{"compound": "Cd3HgS4", "space_group": "R3m", "system": "+2% biaxial strain in the (11-20) plane", "method": "r²SCAN", "V/N [Å^3/atom]": 26}
{"compound": "Ni4ZrHf2Ge2Si2", "space_group": "Immm, orthorhombic", "method": "BEEF-vdW", "V/N [Å^3/atom]": 15}
{"compound": "rutile tungsten dioxide", "space_group": "P42/mnm, tetragonal", "system": "under 1.5 GPa", "method": "OFR2", "V/N [Å^3/atom]": 11, "measured": "WO2 (P21/c) at ambient pressure: volume 11.09 Å³/atom (diffraction)"}
{"compound": "Co4Mg2SrSi4", "space_group": "I-42m, tetragonal", "system": "under 5 GPa", "method": "GGA-PBEsol", "V/N [Å^3/atom]": 15}
{"compound": "AlY3O6", "space_group": "R3, rhombohedral", "system": "under 12 GPa", "method": "GGA-PBEsol", "V/N [Å^3/atom]": 12}
{"compound": "SnC", "space_group": "R3m", "method": "r2SCANh", "V/N [Å^3/atom]": 16}
{"compound": "zinc-blende ZnSe", "space_group": "F-43m", "system": "started as zinc blende", "method": "PET-MAD-S 1.6 (machine-learned potential)", "V/N [Å^3/atom]": 23, "measured": "volume 22.76 Å³/atom (diffraction)"}
{"compound": "GeSe2", "space_group": "I-42d", "method": "r²SCAN", "V/N [Å^3/atom]": 28}
{"compound": "Fe2Ni5Pd5", "space_group": "Pmmm", "system": "Pmmm order with 67% unlike pairs", "method": "EAM (force field)", "V/N [Å^3/atom]": 13}
{"compound": "Ga3AlAsBi3", "space_group": "Pmm2", "method": "GGA-PBEsol", "V/N [Å^3/atom]": 29}
{"compound": "Y6Si2PTe3", "space_group": "C2/m", "system": "+1% biaxial strain in the (001) plane", "method": "r²SCAN", "V/N [Å^3/atom]": 27}
{"compound": "Pb3MgS4", "space_group": "C2/m, monoclinic", "system": "biaxially strained by +2% in the (001) plane", "method": "r²SCAN", "V/N [Å^3/atom]": 25}
{"compound": "Ni7PtCoFe3", "space_group": "Pmmm, orthorhombic", "system": "biaxially strained by +1% in the (001) plane", "method": "GGA-PBEsol", "V/N [Å^3/atom]": 11}
{"compound": "Zr4N4BrClI2", "space_group": "Ama2, orthorhombic", "method": "HSE06+D3", "V/N [Å^3/atom]": 23}
{"compound": "AlFe2Ge", "space_group": "I4/mmm, tetragonal", "method": "GGA-PBEsol", "V/N [Å^3/atom]": 11}
{"compound": "MoW4Ta2", "space_group": "R-3m, rhombohedral", "system": "under uniaxial strain of -2.4% in the [0001] direction", "method": "r²SCAN", "V/N [Å^3/atom]": 16}
{"compound": "GaIn2PtZr4", "space_group": "P4/mmm, tetragonal", "method": "PET-MAD-S 1.6 (machine-learned potential)", "V/N [Å^3/atom]": 20}
{"compound": "AuSrAs", "space_group": "P-6m2, hexagonal", "system": "biaxially strained by -1.2% in the (0001) plane", "method": "PET-OMAD-S (machine-learned potential)", "V/N [Å^3/atom]": 24}
{"compound": "Pb2Ta", "space_group": "Fddd, orthorhombic", "method": "r²SCAN", "V/N [Å^3/atom]": 24}
{"compound": "CSe2", "space_group": "Cmce", "method": "rev-vdW-DF2", "V/N [Å^3/atom]": 28}
{"compound": "PtCu6In", "space_group": "P-6m2", "method": "MACE-MPA-0 (machine-learned potential)", "V/N [Å^3/atom]": 14}
{"compound": "A15 niobium-tin", "space_group": "Pm-3n, cubic", "system": "biaxially strained by -1% in the (110) plane", "method": "PET-OMat-S (machine-learned potential)", "V/N [Å^3/atom]": 19, "measured": "unstrained Nb3Sn (Pm-3n): volume 18.64 Å³/atom (diffraction)"}
{"compound": "chlorotrifluoromethane (CClF3)", "space_group": "Cmc21, orthorhombic", "method": "LDA", "V/N [Å^3/atom]": 14}
{"compound": "Zr2IrCo", "space_group": "R-3m", "method": "r²SCAN", "V/N [Å^3/atom]": 17}
{"compound": "C7BrF4N", "space_group": "Pna21, orthorhombic", "system": "under 1 GPa", "method": "LDA", "V/N [Å^3/atom]": 12, "measured": "C7BrF4N (Pna21) at ambient pressure: volume 14.34 Å³/atom (180 K, diffraction)"}
{"compound": "SnAu6Sr2", "space_group": "C2/m, monoclinic", "method": "SOGGA11", "remark": "doubtful: it relaxed to a cell whose proportions differ from the given one's by over 8%", "V/N [Å^3/atom]": 23}
{"compound": "ZnGeO3", "space_group": "Cmcm", "method": "HSE06", "V/N [Å^3/atom]": 9}
{"compound": "CrI3", "space_group": "Pm-3m", "method": "r²SCAN", "V/N [Å^3/atom]": 35}
{"compound": "ZrHf2Pb2O8", "space_group": "C2/m, monoclinic", "system": "under 15 GPa", "method": "GGA-PBEsol", "V/N [Å^3/atom]": 14}
{"compound": "La8As4Sb3P", "space_group": "I4/mmm, tetragonal", "system": "under uniaxial strain of +4.5% in the [001] direction", "method": "PET-OMat-S+D3(BJ) (machine-learned potential)", "V/N [Å^3/atom]": 31}
{"compound": "laitakarite (Bi4Se3)", "method": "vdW-DF3-opt1", "V/N [Å^3/atom]": 30, "measured": "volume 30.08 Å³/atom (diffraction)"}
{"compound": "Pd2PtAl5", "space_group": "I4/mmm, tetragonal", "method": "HISS", "V/N [Å^3/atom]": 14}